[r²SCANh] tetragonal CoLaGe₃ [I4mm]: θD = 368 K
[r²SCANh] wurtzite InN [P63mc]: θD = 393 K [experiment: Debye temperature = 660 K (wurtzite, calorimetric, calorimetry)]
[r²SCAN0] chalcopyrite CuInS2 [I-42d]: θD = 292 K [experiment: Debye temperature = 273 K (roquesite, extrapolated to 0 K)]
[B3LYP] KCl: θD = 233 K [experiment: Debye temperature = 230 K (approximate)]
[r²SCANh] BaSn5 [P6/mmm]: θD = 168 K [experiment: Debye temperature = 182 K (roughly, from the low-temperature heat capacity, on a single crystal)]
[HSEsol] full-Heusler SnZrNi₂: θD = 364 K [experiment: Debye temperature = 318 K (Heusler)]
[r²SCAN0] cubic YB₆ [Pm3̄m]: θD = 729 K [experiment: Debye temperature = 570 K (diffraction, x-ray)]
[HSE06+D3] rhombohedral B₄C: θD = 1473 K [experiment: Debye temperature = 1300 K (rhombohedral)]
[r²SCANh] orthorhombic Mn₂SiO₄ [Pnma]: θD = 531 K [experiment: Debye temperature = 535 K (300 K, from elastic constants)]
[r²SCAN0] AlB2-type MgB₂ [P6/mmm]: θD = 1089 K [experiment: Debye temperature = 1050 K (calorimetric, specific heat)]
[PBE0] orthorhombic I: θD = 77.0 K [experiment: Debye temperature = 106 K (measured at about half the Debye temperature)]
[PBE0] cubic Cr₂HgSe₄ [Fd3̄m]: θD = 253 K [experiment: Debye temperature = 540 K (spinel, high temperature range)]
[PBE0] V4O7 [P-1]: θD = 706 K [experiment: Debye temperature = 729 K]
[HSE06+D3] gamma-Si₃N₄: θD = 1356 K [experiment: Si3N4 (phase not stated): Debye temperature = 1248 K]
[PBE0] GaP: θD = 454 K [experiment: Debye temperature = 450 K (zincblende)]
[PBE0] CsCl-type TlBr: θD = 113 K [experiment: Debye temperature = 114.5 K (CsCl type, single crystal, 300 K, from elastic constants, Hill average of single-crystal constants, ultrasonic pulse)]
[r²SCAN0] body-centered tetragonal NbO₂ [I4₁/a]: θD = 624 K [experiment: Debye temperature = 594.8 K (tetragonal, 296 K, from elastic constants, Hill average of measured single-crystal constants)]
[B3LYP] rhombohedral Ni₃TeO₆ [R3]: θD = 543 K
[HSE06+D3] D019 InSc₃: θD = 393 K [experiment: Debye temperature = 343 K (from elastic constants, sound velocity)]
[HSEsol] orthorhombic MnGdO₃: θD = 491 K [experiment: Debye temperature = 474 K (calorimetric, approximate, from low-temperature specific heat)]
[r²SCANh] Ti3SiC2 [P63/mmc]: θD = 840 K [experiment: Debye temperature = 620 K (calorimetric, T^3 term of the heat capacity)]
[r²SCANh] Cr₂CdSe₄ spinel: θD = 271 K [experiment: Debye temperature = 237 K (polycrystal, calorimetric, low-temperature heat capacity)]
[r2SCAN meta-GGA] Heusler Pd₂LiGe: θD = 259 K [experiment: Debye temperature = 244 K (from the heat capacity's T³ term, on a polycrystal)]
[HSE06 hybrid DFT] tetragonal In₃Ru [P4₂/mnm]: θD = 309 K [experiment: Debye temperature = 258 K (single crystal, calorimetric, specific heat)]